Formula  Symmetry  System  Method  Remark  Result  expt.
Sb2AsS2  C2/m, #12  Al_As, 1/6 substitution  B3PW91  -  computed largest eigenvalue gap in the neighborhood of the Fermi level 0.968 eV; computed HOMO-LUMO gap 0.968 eV  -
CdZn5O6  C222  F substituting for O (next to 1 Cd and 3 Zn), 1 in 12  r2SCAN  -  computed largest eigenvalue gap in the neighborhood of the Fermi level 0.697 eV; computed HOMO-LUMO gap 0.000 eV  -
MnSb2S4  P-1  Br substituting for S (site 2 of 4), 1 in 16  B1WC  not the ground state; doubtful: the moment doesn't fit the electron count, so bands are partly filled on this k-mesh  computed largest eigenvalue gap in the neighborhood of the Fermi level 1.096 eV; computed HOMO-LUMO gap 0.000 eV; net spin magnetisation per cell 20 Bohr magnetons; maximum local spin moment 4.429 Bohr magnetons  undoped MnSb2S4 (phase not stated): band gap 1.0 eV (600 to 750 K, thermal gap, electrical conductivity)
Cs2SbOF5  I4mm  -  B1WC  -  computed largest eigenvalue gap in the neighborhood of the Fermi level 4.981 eV; computed HOMO-LUMO gap 4.981 eV  -
SnPt2SSe5  P3m1, #156  -  HSE06+D3(BJ)  -  computed largest eigenvalue gap in the neighborhood of the Fermi level 0.545 eV; computed HOMO-LUMO gap 0.545 eV  -
NiN2S2  C2/m, #12  -  HSE06+D3(BJ)  -  computed largest eigenvalue gap in the neighborhood of the Fermi level 0.979 eV; computed HOMO-LUMO gap 0.979 eV  -
CsNaHgTe2  C2/m  S substituting for Te, 1 in 12  HISS  -  computed largest eigenvalue gap in the neighborhood of the Fermi level 2.813 eV; computed HOMO-LUMO gap 2.813 eV  -
TiSi4C5  Imm2  neutral C vacancy (next to 2 Si and 2 Ti), 50-atom cell  DD-PBE0  -  computed largest eigenvalue gap in the neighborhood of the Fermi level 1.153 eV; computed HOMO-LUMO gap 1.153 eV  -
elemental silicon  C2/m, #12  neutral O_i, 54-atom host supercell  LMBJ  -  computed largest eigenvalue gap in the neighborhood of the Fermi level 1.224 eV; computed HOMO-LUMO gap 1.224 eV  undoped Si (phase not stated): band gap 1.12 eV (near room temperature)
CdI2-type silicon(IV) sulfide  P-3m1, #164  -  HSE06+D3(BJ)  -  computed largest eigenvalue gap in the neighborhood of the Fermi level 2.229 eV; computed HOMO-LUMO gap 2.229 eV  -
ZnTa2N4  Fd-3m, #227  -  r²SCAN+D3(BJ)  -  computed largest eigenvalue gap in the neighborhood of the Fermi level 0.547 eV; computed HOMO-LUMO gap 0.547 eV  -
n = 2 Ruddlesden–Popper Sr3Ti2O7  -  In_Ti, 1/8 substitution  B1WC  doubtful: the moment doesn't fit the electron count, so bands are partly filled on this k-mesh  computed largest eigenvalue gap in the neighborhood of the Fermi level 2.619 eV; computed HOMO-LUMO gap 0.000 eV; net spin magnetisation per cell 0.500 Bohr magnetons; maximum local spin moment 0.096 Bohr magnetons  undoped Sr3Ti2O7 (I4/mmm): band gap 3.44 eV (powder, 295 K, diffuse reflectance)